Computed values

GGA-PBE run on wurtzite AsIn, -4.5% biaxial strain in the (0001) plane finished: volume = 28 Å³/atom; vs measured: unstrained AsIn (F-43m): volume = 27.79 Å³/atom (diffraction)